## HfZr2TiO8 (space group #6), O-site N (N(O)) (site 6 of 8), 1 out of 16
PBEsol results
substitution energy: 5.69 eV

## Hf4C3N (space group #221)
CHGNet 0.3.0 (machine-learned potential) results
bulk modulus: 273 GPa

## B19 MoPt, (100) surface plane, 9.0 Å thick film
MEAM (force field) results
surface energy: 2.29 J/m²

## Hf2TiC3 (space group #164), (10-10) surface plane, 5.5 Å thick film
PBEsol results
mean distance to the nearest neighbour: 2.070 Å
distance between the film's outermost nuclei: 4.175 Å
shortest distance between two atoms: 1.988 Å

## In3Al3SbP3As2 (space group Cm)
PBEsol results
volume: 25.0 Å³ per atom

## SiGe3 (space group #115)
AM05 results
highest zone-centre vibration of the computed cell: 394.0 cm⁻¹
energy of mixing from Ge and Si in the Fd-3m structure: 13.24 meV/atom

## Zr4C3N (space group #166)
PBE results
density of states within about 0.4 eV of the Fermi level: 0.174 states/eV per atom

## FeCo4 (space group C2/m)
SevenNet-0 (machine-learned potential) results
volume: 11.1 Å³ per atom

## Pd2GeSi (space group #26), (010) surface plane, 6.3 Å thick film
LDA results
work function: 4.54 eV

## SnSi2 (space group #8)
r2SCAN results
lattice constant a: 17.93 Å
lattice constant b: 4.112 Å
lattice constant c: 8.235 Å
β of the conventional cell: 103.3 °

## MnFe3 (space group #166), (11-20) surface plane, 4.8 Å thick film
PBEsol results
remark: doubtful
surface energy: 3.50 J/m²

## YScInN3 (space group Imm2)
HSEsol results
calculated band gap: 2.21 eV

## SiO2 (space group Cc), (010) surface, 4.4 Å film
BLYP+D3(BJ) results
electron affinity: 2.38 eV
experiment: SiO2 (amorphous): electron affinity = 0.9 eV (298 K)

## 3R-silver indium oxide, (10-10) surface plane, 3.9 Å thick film
PBE results
work function: 5.67 eV

## GeSnPCl (space group #160), (11-20) surface plane, 7.8 Å thick film
PBEsol results
ionization energy: 4.67 eV

## PtPdS4 (space group #10), Pt-site Sn (Sn(Pt)), 1 out of 4
rev-vdW-DF2 results
density of states within about 0.4 eV of the Fermi level: 0.204 states/eV per atom

## Al2PSb (space group #160), (11-20) surface plane, 6.2 Å thick film
SCAN results
remark: doubtful: it includes the strain energy of another functional's geometry
surface energy: 0.77 J/m²

## Li2Si (space group #166)
PBEsol results
lattice constant a: 4.333 Å
lattice constant c: 18.42 Å

## GeSi4C (space group P3m1), Al substituting for Ge, 1 in 4
LDA results
density of states within about 0.4 eV of the Fermi level: 0.134 states/eV per atom

## Ge2TeSe (space group #26), two-dimensional crystal, thickness of 3 layers
rev-vdW-DF2 results
hole mass (harmonic mean over directions): 0.279 m_e

## GaAl3As3Bi (space group #160), (11-20) surface plane, 8.3 Å thick film
r2SCAN results
electron affinity: 3.98 eV

## Na3AgIn2 (space group #227), Ag-site Cd (Cd(Ag)), 1 out of 4
r2SCAN results
lattice constant a: 13.71 Å
mean distance from the doped site to its 6 nearest neighbours: 3.017 Å
change in volume per atom: 1.681 %

## Ta2WMo2 (space group #69), (010) surface plane, 4.6 Å thick film
r2SCAN results
remark: doubtful: it includes the strain energy of another functional's geometry
surface energy: 2.89 J/m²

## ScInN2 (space group #156)
r2SCAN results
calculated widest gap near the Fermi level: 1.561 eV
calculated gap between filled and empty levels: 1.561 eV

## Ta2AsP (space group #44), (010) surface plane, 6.8 Å thick film
PBE results
surface energy: 2.41 J/m²

## NbW2Mo3 (space group #38), (010) surface plane, 4.5 Å thick film
PBE results
mean distance to the nearest neighbour: 2.610 Å
distance between the film's outermost nuclei: 2.547 Å
shortest distance between two atoms: 2.561 Å

## MoSeTe (space group P-6m2), neutral Te vacancy, 24-atom cell, from the pure elements
LDA results
remark: doubtful: it includes the strain energy of another functional's geometry
formation energy: 2.71 eV

## HfWC (space group P3m1), (11-20) surface, 6.2 Å film
PBEsol results
density of states within about 0.2 eV of the Fermi level: 0.685 states/eV per atom

## Li4Pt4ZnGa7 (space group #71), two dopants in close proximity
PBEsol results
remark: doubtful
density of states within about 0.4 eV of the Fermi level: 0.247 states/eV per atom
interaction energy of the pair (negative for attraction): 0.023 eV

## In5As3Sb2 (space group #160), (11-20) surface plane, 6.6 Å thick film
PBEsol results
calculated band gap: 0.27 eV
experiment: InAs0.6Sb0.4 (random alloy without CuPt ordering, F-43m): band gap = 0.12 eV (film, 13 K, photoluminescence)

## Ba3SrSi8 (space group #12), Si-site Ge (Ge(Si)) (site 3 of 4), 1 out of 24
PBE+D3 results
density of states within about 0.4 eV of the Fermi level: 0.322 states/eV per atom

## BaReO3 (space group #166), Re-site Fe (Fe(Re)), with 25% iron and +1.5% equibiaxial strain parallel to (111) in the ordered crystal's frame
PBE results
remark: doubtful
density of states within about 0.4 eV of the Fermi level: 0.617 states/eV per atom